| compound | space group | system | theory | result | experiment |
|---|---|---|---|---|---|
| β-Si<sub>3</sub>N<sub>4</sub> | - | initial space group P63/m | B3LYP | calculated band gap 6.29 eV | Si3N4 (amorphous): band gap = 5.0 eV (approximate value) |
| SnSSe | P3m1 | - | LDA | calculated band gap 0.22 eV | SnSSe (alloy, P-3m1): band gap = 1.59 eV (nanostructure, diffuse reflectance) |
| Pb<sub>2</sub>SSe | R-3m, #166 | - | PBE | shear modulus (Hill average) 28.56 GPa; Young's modulus (Hill average) 71.91 GPa; elastic constant C11 85.69 GPa; elastic constant C12 26.41 GPa; elastic constant C13 37.30 GPa | - |
| Al<sub>2</sub>CoO<sub>4</sub> | Fd-3m, #227 | under biaxial strain of +3.6% in the (001) plane, other dimensions fixed | PBE+U | net moment 0.00 μB per atom | - |
| rutile VO2 | P42/mnm | -2.4% biaxial strain in the (110) plane | PBEsol | strain normal to the (110) plane 0.924 % | - |
| Pb<sub>3</sub>Ge<sub>3</sub>WO<sub>12</sub> | R3, #146 | (0001) biaxial strain, ε = -2% | PET-OMat-S (machine-learned potential) | volume 17.6 Å³ per atom | - |
| tiemannite (HgSe) | - | - | PET-OMat-S (machine-learned potential) | volume 30.8 Å³ per atom | volume = 27.98 Å³/atom (diffraction) |
| TiNa<sub>4</sub>SiF<sub>12</sub> | R-3m, #166 | - | MACE-MPA-0 (machine-learned potential) | volume 13.5 Å³ per atom | - |
| FeSe | Cmme, #67 | pressurized to 1 GPa | rev-vdW-DF2 | calculated band gap 0.00 eV | - |
| HCoO<sub>2</sub> | Pnnm, #58 | - | SevenNet-0 (machine-learned potential) | volume 8.1 Å³ per atom | HCoO2 (P63/mmc): volume = 7.77 Å³/atom (diffraction) |
| MoNbTa<sub>2</sub>P<sub>4</sub> | Pmm2, #25 | - | r2SCAN | energy of formation -0.94 eV per atom | - |
| HfZr2SiO8 | I-4 | at 20 GPa | PBE | mean electron mass 1.34 electron masses | - |